Computed values

Compound & Space group & lab value & Method & Result \\
\hline
MgYLa₂O₅Cl & P2₁/c & - & hybrid DFT (HSE06) & computed least direct gap 5.21 eV \\
W2Mo7Se5S61 & P1 & - & HSE06+D3 & computed least direct gap 2.37 eV; computed band gap with spin-orbit coupling 2.29 eV; density 3.17 g/cm³; energy above competing phases 41 meV/atom \\
NaSr5GeSe5 & Cm & - & hybrid DFT (HSE06) & computed least direct gap 1.99 eV; computed band gap with spin-orbit coupling 1.94 eV \\
15R-ZnS & R3m & ZnS (sphalerite, F-43m): band gap = 3.7 eV (0 K) & hybrid DFT (HSE06) & computed least direct gap 3.43 eV \\
ordered Na₀.₅Li₁.₅CdIn₂S₅ & P2₁ & - & hybrid DFT (HSE06) & computed least direct gap 3.04 eV; computed band gap with spin-orbit coupling 3.01 eV \\
TcLiO₄ & F-43m & - & HSEsol & computed least direct gap 5.47 eV; computed band gap with spin-orbit coupling 5.31 eV; density 1.93 g/cm³; energy above competing phases -172 meV/atom \\
LiAuO2 & P42/mmc & - & hybrid DFT (HSE06) & computed least direct gap 3.41 eV; computed band gap with spin-orbit coupling 2.86 eV \\
ordered TlCd₁.₅Zn₀.₅O₅B & Pbam & - & hybrid DFT (HSE06) & computed least direct gap 2.08 eV; computed band gap with spin-orbit coupling 2.04 eV \\
AlAuCaF₁₀ & P3 & - & hybrid DFT (HSE06) & computed least direct gap 4.39 eV \\
Cd₉Te₇Se₂ & F-43m & - & hybrid DFT (HSE06) & computed least direct gap 0.96 eV \\
K₃AsTe₃ & P2₁3 & - & hybrid DFT (HSE06) & computed least direct gap 2.20 eV \\
Lu₄CaCs₂Te₈ & Pmma & - & hybrid DFT (HSE06) & computed least direct gap 1.67 eV; computed band gap with spin-orbit coupling 1.33 eV \\
LiCa3SbO6 & R-3c & - & hybrid DFT (HSE06) & computed least direct gap 5.81 eV; computed band gap with spin-orbit coupling 5.48 eV \\
NaBa₂LaC₄N₈ & P422 & - & hybrid DFT (HSE06) & computed least direct gap 3.34 eV; computed band gap with spin-orbit coupling 3.11 eV \\
Bi₂Se₂S & Pnma & - & hybrid DFT (HSE06) & computed least direct gap 1.68 eV \\
GeIrSe & P2₁/c & - & DFT (r2SCAN) & computed least direct gap 1.24 eV \\
Bi₃LuO₆ & R-3 & - & hybrid DFT (HSE06) & computed least direct gap 3.68 eV; computed band gap with spin-orbit coupling 3.37 eV; density 8.68 g/cm³; energy above competing phases 66 meV/atom \\
NbAgKCsS₄ & Fdd2 & - & hybrid DFT (HSE06) & computed least direct gap 3.14 eV \\
zinc-blende CdTe & F-43m & band gap = 1.5 eV (sphalerite, at Γ), band gap = 1.5 eV (bulk), density = 5.85 g/cm³ (cubic) & hybrid DFT (HSE06) & computed least direct gap 1.49 eV; computed band gap with spin-orbit coupling 1.19 eV; density 5.61 g/cm³; energy above competing phases -357 meV/atom \\
Lu2TiO5 & Cmcm & - & hybrid DFT (HSE06) & computed least direct gap 4.87 eV \\
TiTh₂N₄ & Cmce & - & hybrid DFT (HSE06) & computed least direct gap 1.19 eV; computed band gap with spin-orbit coupling 1.10 eV \\
BiLuS₃ & Pnma & - & hybrid DFT (HSE06) & computed least direct gap 2.89 eV; computed band gap with spin-orbit coupling 2.11 eV \\
YSI & R3m & YSI (hexagonal): density = 4.03 g/cm³ (X-ray density) & HSE06+D3 & computed least direct gap 4.27 eV; computed band gap with spin-orbit coupling 3.41 eV; density 4.48 g/cm³; energy above competing phases 88 meV/atom \\
Al₂PbO₄ & Pna2₁ & - & hybrid DFT (HSE06) & computed least direct gap 4.87 eV; computed band gap with spin-orbit coupling 4.50 eV \\
pyrochlore-type WO₃ & - & WO3 (P21/c): smallest direct gap = 3.5 eV (direct optical gap, photoelectrochemical) & hybrid DFT (HSE06) & computed least direct gap 4.27 eV \\
AlBH₄ & F-43m & - & hybrid DFT (HSE06) & computed least direct gap 3.47 eV \\
ordered Ga₀.₅Al₁.₅O₃ & Cm & Ga0.5Al1.5O3 (alloy, R-3c): band gap = 7.88 eV (film, XPS energy-loss onset) & hybrid DFT (HSE06) & computed least direct gap 5.90 eV; computed band gap with spin-orbit coupling 5.72 eV; density 4.27 g/cm³; energy above competing phases 16 meV/atom \\
SnMgO₃ & R3c & SnMgO3 (phase not stated): optical gap = 3.38 eV (film, direct allowed, spray-deposited from 1:1 Mg:Sn solution, annealed at 500 C, Tauc plot) & hybrid DFT (HSE06) & computed least direct gap 4.36 eV; computed band gap with spin-orbit coupling 4.23 eV; density 5.73 g/cm³; energy above competing phases 13 meV/atom \\
ordered Hg₀.₄Cd₀.₅Zn₀.₁Te₀.₂S₀.₈ & C2 & - & hybrid DFT (HSE06) & computed least direct gap 0.95 eV \\
Chevrel-phase MgMo3Se4 & P-1 & - & r2SCANh & computed least direct gap 2.07 eV; computed band gap with spin-orbit coupling 1.94 eV; density 6.27 g/cm³; energy above competing phases -22 meV/atom \\
NbNaO₃ & Fddd & NbNaO3 (Pbcm): smallest direct gap = 4.45 eV (295 K, spectroscopic ellipsometry), band gap = 3.26 eV; NbNaO3 (lueshite, Pbcm): density = 4.575 g/cm³ (X-ray density) & hybrid DFT (HSE06) & computed least direct gap 5.28 eV; computed band gap with spin-orbit coupling 5.15 eV; density 4.13 g/cm³; energy above competing phases 66 meV/atom \\
Bi₂Gd₄O₉ & I4/m & - & hybrid DFT (HSE06) & computed least direct gap 3.66 eV \\